Computed values

Crystal	Symmetry	System	measured	Functional	Remark	Result
Ag₂Ba₅(100) surface	C2/c, #15	terminated by a half-occupied layer of Ba over Ba and Ag	-	r²SCAN	-	average surface stress (f_xx + f_yy)/2 (positive in tension) 0.1 N/m
Cu2MgSiSe4	I-42m	(105) surface, ending in Se over Cu, Si, Se and Se, from the bulk band edges	-	r²SCAN	-	electron affinity χ 3.86 eV
TaRhSn	F-43m	(100) surface, ending in half a plane of Rh over TaSn	-	r²SCAN	-	WF 4.01 eV
β-Ga2O3	C2/m	N on O's site next to S on O's site	-	HSE06	N_O–S_O(+5) may not be converged; the host may rearrange around N_O–S_O(+5); shallow levels aren't counted	most positive stable net charge 5 e
AlPdCaBa	R3m, #160	-	-	r²SCAN+rVV10	-	μ_0M 0.066 T; spin polarisation P(E_F) 0.0 %
Si	-	Auᵢ diffusion, charge state +1	-	CCSD(T) embedded in RPA+	-	migration barrier in all three dimensions 0.08 eV
PrOBr	P4/nmm	self-trapped electron	-	r²SCAN+rVV10	no self-trapped carrier was found	trapping energy E_trap 0.00 eV
orthorhombic LaS₂	-	bromine-for-sulfur substitution, crystallographic site 4c, frac. coords. [0.39, 0.25, 0.14]	-	HSE06	-	(+1/0) CTL above the VBM 1.29 eV; (+1/0) CTL below the CBM 0.02 eV
ordered Ba₀.₅Ca₀.₅As(10-10) surface	P-6m2, #187	terminated by Ca over 2 As and, on the other side, terminated by Ba over 2 As	-	r²SCAN+rVV10	-	average surface formation energy 0.75 J m-2; average of the principal surface stresses (mean of both faces, tension positive) 0.3 N/m
GdTi₀.₂₅V₀.₇₅O₃	Pnma, #62	random-alloy phase	-	HSE06	-	theoretical E_gap 1.25 eV
BaNdGaO4	P212121	interstitial H, in the growth that favours it most	-	r²SCAN with HSE06 band edges	-	E_f(q = +1, E_F = E_VBM) -1.70 eV; E_f(q = -1, E_F = E_VBM) 4.77 eV
K₄B₁₀O₁₉H₄	C2/c, #15	missing potassium atom, 8f site, fractional coordinates 0.22, 0.39, 0.35	-	HSE06	further charges may be stable	(0/-1) CTL above the VBM 1.22 eV; (0/-1) CTL below the CBM 5.79 eV
GdPtSb	F-43m	(100) surface, ending in half a plane of Pt over GdSb, from the bulk band edges	-	HSE06	-	valence band maximum below the vacuum level 3.92 eV
ZnAgPO₄	P2₁/c, #14	manganese-for-zinc substitution	-	r²SCAN with HSE06 band edges	further charges may be stable	number of unpaired spins in charge state +1 4; number of unpaired spins in charge state 0 5
Lu₂Ru₀.₅Sn₁.₅O₇	Fd-3m, #227	random-alloy phase	-	r²SCAN	-	mean nearest-neighbour Ru–O distance 2.00 angstrom; mean nearest-neighbour Sn–O distance 2.04 angstrom
CuBaSeF	P4/nmm, #129	nickel-for-copper substitution, at the allowed chemical potentials that minimize its formation energy	-	r²SCAN with HSE06 band edges	-	E_f(q = +1, E_F = E_VBM) -0.15 eV; E_f(q = 0, E_F = E_VBM) 0.63 eV; E_f(q = -1, E_F = E_VBM) 2.14 eV
LaP₂	Cc, #9	-	volume = 22.77 Å³/atom (diffraction)	r²SCAN	-	cell volume per atom 23.3 A^3/atom
Nb3B2	P4/mbm	dilute Cu solute	-	r²SCAN	it replaces B; with a chemical potential of -1.78 eV for the replaced atom	solution energy referenced to the solute's elemental chemical potential 0.99 eV
Ba2CrO5	C2/m	(20-1) surface, ending in 2 O over Cr, from the bulk band edges	-	HSE06	-	valence band maximum below the vacuum level 5.46 eV
CrInO₄(112) surface	Cmcm, #63	terminated by O over O, O, O and Cr, from the bulk band edges	-	r²SCAN+U	-	valence band maximum below the vacuum level 6.17 eV
C8H12MgN2O8	P21/c	(010) surface, ending in O (out of CO) over O, half a plane of H, C (out of CO), 2 C, 2 H, CH3ON, MgO2, CH3ON, 2 H, 2 C, CO, O, 2 H, O, CO and 2 C, from the bulk band edges	-	HSE06	-	valence band maximum below the vacuum level 8.97 eV
Sb₃O₂F₅	P2/c, #13	-	-	r²SCAN+rVV10	-	layer exfoliation energy 29.0 meV/Å²; E_exf per atom 81 meV/atom; exfoliation energy of the unrelaxed monolayer 40.9 meV/Å²
CuAu-I ordered InGaAs2	P-4m2	C on As's site next to C on As's site, an ordered alloy	-	r²SCAN	the host may rearrange around C_As–C_As(0)	metastable (+1/0) CTL above the VBM 0.20 eV
GaAgSiS₄	I-4, #82	missing silicon atom	-	r²SCAN with HSE06 band edges	further charges may be stable	(+2/0) CTL above the VBM 0.68 eV; (+2/0) CTL below the CBM 2.88 eV; (0/-2) CTL above the VBM 2.14 eV; (0/-2) CTL below the CBM 1.42 eV; (-2/-4) CTL above the VBM 2.94 eV; (-2/-4) CTL below the CBM 0.61 eV
Sc6WO12	R-3	(10-11) surface, ending in 2 O over Sc	-	r²SCAN	-	theoretical electronic band gap of the surface 2.99 eV
SrFeC	P4/nmm	-	-	r²SCAN+rVV10	-	cell volume per atom 18.1 A^3/atom
K2NiF4-type CoLaSrO₄(110) surface	I4mm, #107	terminated by a half-occupied layer of O over SrLaCoO₂	-	r²SCAN+U	-	theoretical electronic band gap of the surface 0.97 eV
BiS₂	C2/m, #12	arsenic-for-sulfur substitution, Wyckoff position 4i (0.42, 0, 0.47), at the chemical potential limit that most favours the defect	-	r²SCAN+rVV10 with HSE06 band edges	-	E_form (E_F at midgap) 1.06 eV
SnZnAsP	I2₁2₁2₁, #24	carbon-for-arsenic substitution	-	r²SCAN with HSE06 band edges	-	(0/-1) CTL above the VBM 0.02 eV; (0/-1) CTL below the CBM 1.12 eV
brannerite-type V₂ZnO₆	-	holmium-for-zinc substitution	-	HSE06	-	zero-phonon line (ZPL) for hole capture at q = 0 2.48 eV; E_rel (h⁺ capture at q = 0) 0.83 eV; mean phonon energy ħω for hole capture at q = 0 83 meV; classical barrier height E_b for nonradiative h⁺ capture at q = 0 0.82 eV; E_em (radiative h⁺ capture, initial charge 0) 1.65 eV; PL FWHM (300 K, hole capture, initial charge 0) 0.64 eV
Al₃Zr₅C(10-11) surface	P6₃/mcm, #193	terminated by ZrAl over ZrAl and ZrAl and, on the other side, terminated by Zr over C	-	r²SCAN	-	average surface formation energy 1.96 J m-2; average of the principal surface stresses (mean of both faces, tension positive) 1.0 N/m
K-phase YSiO₂N	C2/c, #15	missing oxygen atom, 8f site, fractional coordinates 0.14, 0.15, 0.2	-	DD-RSH-CAM	By its imaginary polar vibration the perfect crystal would distort at 0 K, and these numbers are for the undistorted form	(+2/+1) CTL above the VBM 3.55 eV; (+2/+1) CTL below the CBM 3.56 eV; (+1/0) CTL above the VBM 3.73 eV; (+1/0) CTL below the CBM 3.38 eV